crystal; space group; case; functional; remark; result; experimental value
tantalum tungsten molybdenum oxide (Ta2WMoO11); R3m; -; hybrid DFT (HSE06); -; "calculated widest gap near the Fermi level 4.165 eV; calculated gap between filled and empty levels 4.165 eV"; -
KPbIrH6; P3m1; -; RS-DDH; -; "calculated widest gap near the Fermi level 3.164 eV; calculated gap between filled and empty levels 3.164 eV"; -
InGa2AlSe4; P3m1; -; r2SCAN+D3(BJ); -; "calculated widest gap near the Fermi level 1.211 eV; calculated gap between filled and empty levels 1.211 eV"; -
Cs2MgMnCl6; I4/mmm; Br substituting for Cl, 1 in 18; hybrid DFT (HSE06); -; "calculated widest gap near the Fermi level 4.561 eV; calculated gap between filled and empty levels 4.561 eV; net spin moment of the cell 15 μB; largest spin moment on one atom 4.650 μB"; -
chalcopyrite CdSiP2; -; Cu incorporated on the Si sublattice, 1 in 10; hybrid DFT (HSE06); doubtful: the moment doesn't fit the electron count, so bands are partly filled on this k-mesh; "calculated widest gap near the Fermi level 1.434 eV; calculated gap between filled and empty levels 0.000 eV; net spin moment of the cell 0.750 μB; largest spin moment on one atom 0.139 μB"; undoped CdSiP2 (I-42d): band gap 2.2 eV
francium lithium indium chloride (Fr2LiInCl6); Fm-3m; -; DD-r2SCANH; -; "calculated widest gap near the Fermi level 6.014 eV; calculated gap between filled and empty levels 6.014 eV"; -
Ge7S2Te5; Cm; -; vdW-DF3-opt1; -; "calculated widest gap near the Fermi level 0.498 eV; calculated gap between filled and empty levels 0.498 eV"; -
strontium tin oxide (SrSnO3); Imma; K incorporated on the Sr sublattice, 1 in 6; optB88-vdW; -; "calculated widest gap near the Fermi level 1.612 eV; calculated gap between filled and empty levels 0.000 eV"; undoped SrSnO3 (Pnma): band gap 4.16 eV
Ca4O3F2; C2/m; S incorporated on the O sublattice (6-fold site), 1 in 9; DD-r2SCANH; -; "calculated widest gap near the Fermi level 6.577 eV; calculated gap between filled and empty levels 6.577 eV"; -
silver tin selenide (Ag2SnSe3); Cm; In incorporated on the Sn sublattice, 1 in 6; hybrid DFT (HSE06); -; "calculated widest gap near the Fermi level 0.713 eV; calculated gap between filled and empty levels 0.000 eV"; undoped Ag2SnSe3 (phase not stated): band gap 0.84 eV (77 K, photoelectric gap, photoconductivity)
ordered Sc0.75In0.25N; Cmmm; neutral In-on-Sc antisite defect (site 3 of 3), 32-atom cell; WC; -; "calculated widest gap near the Fermi level 1.010 eV; calculated gap between filled and empty levels 1.010 eV"; -
barium zinc oxide (Ba2ZnO3); C2/c; Pd incorporated on the Zn sublattice, 1 in 4; hybrid DFT (HSE06); -; "calculated widest gap near the Fermi level 2.717 eV; calculated gap between filled and empty levels 2.717 eV"; -
Cs3H2F; P-3m1; neutral F vacancy, 24-atom cell; DD-RSH-CAM; -; "calculated widest gap near the Fermi level 2.898 eV; calculated gap between filled and empty levels 1.944 eV; net spin moment of the cell 1 μB; largest spin moment on one atom 0.022 μB"; -
In4Ga4As7Sb; Pm; -; hybrid DFT (HSE06); -; "calculated widest gap near the Fermi level 0.206 eV; calculated gap between filled and empty levels 0.206 eV"; -
zirconium titanium tin sulfide (ZrTiSnS6); P3m1; Sc incorporated on the Ti sublattice, 1 in 4; HSE06+D3(BJ); doubtful; "calculated widest gap near the Fermi level 0.865 eV; net spin moment of the cell 0.500 μB; largest spin moment on one atom 0.072 μB"; -
ceria (CeO2); -; -; DD-r2SCANH; -; "calculated widest gap near the Fermi level 3.610 eV; calculated gap between filled and empty levels 3.610 eV"; band gap 3.2 eV (bulk)
Lu2ZnO4; C2/m; Mg substituting for Lu (site 2 of 2), 1 in 8; HSE12; -; "calculated widest gap near the Fermi level 3.840 eV; calculated gap between filled and empty levels 0.749 eV; net spin moment of the cell 1 μB; largest spin moment on one atom 0.482 μB"; -
M'-YTaO4; P2/c; Se substituting for O (4-fold site), 3.12% Se; DD-r2SCANH; -; "calculated widest gap near the Fermi level 5.502 eV; calculated gap between filled and empty levels 5.502 eV"; YTaO4 (P2/c): optical gap 5.1 eV (at an unstated temperature, from absorption and luminescence, on a powder)
AlGe9Si2; P1; middle pair; hybrid DFT (HSE06); -; "calculated widest gap near the Fermi level 0.441 eV; calculated gap between filled and empty levels 0.000 eV"; -
Pb7S2Se3Te2; P-1; -; B3LYP; -; "calculated widest gap near the Fermi level 1.398 eV; calculated gap between filled and empty levels 1.398 eV"; -
Al3Ga3P5As; P2; Zn incorporated on the Al sublattice (next to 1 As and 3 P), 1 in 6; hybrid DFT (HSE06); doubtful: the run may have ended in a false, metastable or unconverged electronic or spin state; calculated widest gap near the Fermi level 1.726 eV; -
α-NiMoO4; C2/m; -; HSEsol; -; "calculated widest gap near the Fermi level 4.090 eV; calculated gap between filled and empty levels 4.090 eV; largest spin moment on one atom 1.736 μB"; band gap 2.2 eV, ordered moment 1.45 μB (for Ni, 1.5 K, neutron powder diffraction)
cadmium indium aluminum antimonide (CdIn5Al2Sb8); C2; close pair; hybrid DFT (HSE06); -; "calculated widest gap near the Fermi level 0.643 eV; calculated gap between filled and empty levels 0.000 eV"; -
Sr2SnO4; P42/ncm; -; DD-r2SCANH; -; "calculated widest gap near the Fermi level 6.029 eV; calculated gap between filled and empty levels 6.029 eV"; Sr2SnO4 (Cmce): optical gap 4.6 eV (roughly, at an unstated temperature, by optical absorption)
AlBNP; R3m; Cd incorporated on the Al sublattice, 1 in 13; HSE06+D3(BJ); -; "calculated widest gap near the Fermi level 1.529 eV; calculated gap between filled and empty levels 0.000 eV"; -
KGeF2Cl; P21/m; neutral F vacancy, 40-atom cell; hybrid DFT (HSE06); -; "calculated widest gap near the Fermi level 2.291 eV; calculated gap between filled and empty levels 1.679 eV; net spin moment of the cell 1 μB; largest spin moment on one atom 0.121 μB"; -
Mg3CdSn2O6; Pm; Cu substituting for Sn (4-fold site), 1 in 4; B3PW91; -; "calculated widest gap near the Fermi level 2.253 eV; calculated gap between filled and empty levels 2.253 eV; net spin moment of the cell 1 μB; largest spin moment on one atom 0.646 μB"; -
wurtz-stannite HgCu2SiS4; -; Zr incorporated on the Hg sublattice, 1 in 4; hybrid DFT (HSE06); -; "calculated widest gap near the Fermi level 1.014 eV; calculated gap between filled and empty levels 1.014 eV"; -
MgGeNb2O8; Cm; -; mBEEF; -; "calculated widest gap near the Fermi level 3.647 eV; calculated gap between filled and empty levels 3.647 eV"; -
SiGe; P21/m; -; hybrid DFT (HSE06); -; "calculated widest gap near the Fermi level 1.052 eV; calculated gap between filled and empty levels 1.052 eV"; Si0.5Ge0.5 (alloy, amorphous): optical gap 1.45 eV (film, hydrogenated a-Si,Ge:H, about 50 at.% Ge, glow discharge, Tauc plot)
CsO4Br; I41/amd; neutral Br vacancy, 24-atom cell; DSH; doubtful; calculated widest gap near the Fermi level 3.887 eV; -
post-perovskite NiNaF3; -; -; HSEsol; not the ground state; "calculated widest gap near the Fermi level 5.825 eV; calculated gap between filled and empty levels 5.825 eV; largest spin moment on one atom 1.779 μB"; NiNaF3 (orthorhombic, Pnma): ordered moment 2 μB (for Ni, 4.2 K)